Simulation summary

1. Zn3SiGe2C3S3 (space group P31m, no. 157), P31m site ordering, fraction of unlike pairs = 33%: HSE06@PBE calculated E_g 2.5 eV
2. scheelite-type BaWO4, input structure in space group I41/a: r²SCAN50 calculated E_g 9.5 eV
3. Cs2TeI6 (space group Fm-3m, no. 225): MS-PBEl volume per atom 53 A^3/atom
4. hafnium ruthenium germanide (HfRuGe) (space group P-62m, no. 189): HSEsol mean density of states in a window of roughly ±0.2 eV centred on E_F 0.286 states/eV per atom
5. lanthanum yttrium oxide (LaYO3) (space group P2/c, no. 13): HISS (remark: doubtful) directionally averaged hole effective mass (harmonic mean) 1.140 m0
6. matlockite-type PbFBr: r²SCAN+rVV10 volume per atom 22 A^3/atom [lab value: volume 22.10 Å³/atom (diffraction)]
7. LaAg2GeSb (space group P4/nmm, no. 129): MACE-MPA-0 (machine-learned potential) volume per atom 24 A^3/atom
8. titanium niobium nitride (TiNb4N5) (space group C2/m, no. 12): r2SCAN volume per atom 11 A^3/atom
9. Sn3Zr2SSe9 (space group P3m1, no. 156): rev-vdW-DF2 (remark: doubtful: the gap is so narrow that the bands may be inverted) directionally averaged hole effective mass (harmonic mean) 0.284 m0
10. vanadium germanide (V5Ge) (space group Cmmm, no. 65), (100) plane strained biaxially by +1.5%: PBEsol calculated E_g 0.0 eV
11. Zn3Se2Te (space group P3m1, no. 156): OFR2 electron effective mass 0.11 m0
12. Rb3AlF6 (space group I4/m): PET-MAD-S 1.6 (machine-learned potential) (remark: doubtful: the cell is unstable against strain in DFT) single-crystal elastic constant C44 0.34 GPa, Poisson's ratio ν_H in the Hill approximation 0.421
13. lithium oxide (Li2O) (space group I41/amd, no. 141): PBEsol threshold energy for strong absorption (10 per micrometer) 3.638 eV, R(589 nm) 10.78 %, RI at 589 nm 1.977, imaginary refractive index (589 nm) 0.003, RI at 193 nm 1.092, imaginary refractive index (193 nm) 1.161 [lab value: Li2O (Fm-3m): refractive index 1.644 (at 589.3 nm, 293 K)]
14. Ca2Al2Te5 (space group P-3m1), +1.6% biaxial strain in the (0001) plane: HSE03 calculated minimum direct band gap 0.776 eV
15. lanthanum iron nitride (LaFeN2) (space group P3121, no. 152): MACE-MPA-0 (machine-learned potential) G_Hill 53.70 GPa, aggregate Young's modulus Y (VRH) 141.1 GPa, single-crystal elastic constant C11 192.2 GPa, single-crystal elastic constant C12 96.39 GPa, single-crystal elastic constant C13 92.26 GPa, single-crystal elastic constant C33 189.0 GPa
16. V3Zn2 (space group I4/mmm): BLYP (remark: doubtful: it includes the strain energy of another functional's geometry) E_f 0.0 eV atom⁻¹
17. CaFePdSi2 (space group I-4m2): PET-OMat-S (machine-learned potential) softest optical mode frequency at q = 0 (negative if unstable) 172.5 cm-1
18. Nb3Ru5Ni4 (space group Pmmm), -2% biaxial strain in the (100) plane: r2SCAN volume per atom 13 A^3/atom
19. ilmenite-type CaSnO3, (0001) plane strained biaxially by -4.5%: r2SCAN volume per atom 13 A^3/atom [lab value: unstrained CaSnO3 (R-3): volume 13.29 Å³/atom (diffraction)]
20. Cs2MnBr4 (space group I4/mmm): HISS (remark: not the ground state) total magnetic moment per atom 0.7 μB per atom
21. titanium chromium niobium oxide (TiCr2NbO8) (space group C222, no. 21), under 3 GPa pressure: PBEsol volume per atom 11 A^3/atom
22. YTiVIr2 (space group I-4m2): PET-OMAD-S (machine-learned potential) G_Hill 47.97 GPa, aggregate Young's modulus Y (VRH) 130.9 GPa, single-crystal elastic constant C11 221.3 GPa, single-crystal elastic constant C12 142.5 GPa, single-crystal elastic constant C13 120.2 GPa, single-crystal elastic constant C33 236.2 GPa
23. barium zirconium oxide (Ba4Zr3O10) (space group I4/mmm, no. 139), under 4 GPa pressure: r2SCAN electron effective mass 0.53 m0
24. titanium indium carbide (TiIn3C3) (space group P63/mmc, no. 194): PBEsol D_calc 6.774 g cm⁻³, average nearest-neighbor distance 2.251 Å, lattice parameter a 3.550 Å, lattice parameter c 19.24 Å, average distance from the Ti site to its 6 nearest neighbors 2.355 Å
25. Ba3GeAlSn2 (space group Imm2, no. 44): WC mean density of states in a window of roughly ±0.2 eV centred on E_F 0.519 states/eV per atom
26. Cd5S4Se (space group I4/m, no. 87), +1% [001] uniaxial strain: PBEsol R(589 nm) 32.40 %, RI at 589 nm 3.631, imaginary refractive index (589 nm) 0.200, RI at 193 nm 1.449, imaginary refractive index (193 nm) 2.027
27. antiperovskite Ba3SnO (space group Pm-3m, no. 221), (001) plane strained biaxially by -3%: r2SCAN strain energy E_s 17.02 meV atom⁻¹, average in-plane stress (tensile positive) -2.972 GPa
28. KAsHf2O6 (space group Amm2), at 6 GPa: r2SCAN first-shell O bond distance (max.) 2.210 Å, ΔV/V -3.586 %
29. ZrSiS (space group P4/nmm, no. 129), under biaxial strain of -3% in the (110) plane, other dimensions fixed: PET-OMat-S+D3(BJ) (machine-learned potential) (remark: without LO-TO splitting) highest Γ-point phonon frequency 430 cm-1 [lab value: unstrained ZrSiS (tetragonal PbFCl-type, P4/nmm): highest zone-centre phonon 347 cm⁻¹ (single crystal, 300 K, Raman spectroscopy)]
30. scandium titanium indium oxide (Sc2TiInO6) (space group R3, no. 146), under 4 GPa pressure: r2SCAN ΔV/V -2.039 %
31. Bi2GeN2O2 (space group P-3m1, no. 164): evGW0@r²SCAN threshold energy for strong absorption (10 per micrometer) 2.867 eV, R(589 nm) 25.30 %, RI at 589 nm 3.021, imaginary refractive index (589 nm) 0.093, RI at 193 nm 1.963, imaginary refractive index (193 nm) 1.852
32. GeMnSe4 (space group C2/m, no. 12): optPBE-vdW E_f -0.3 eV atom⁻¹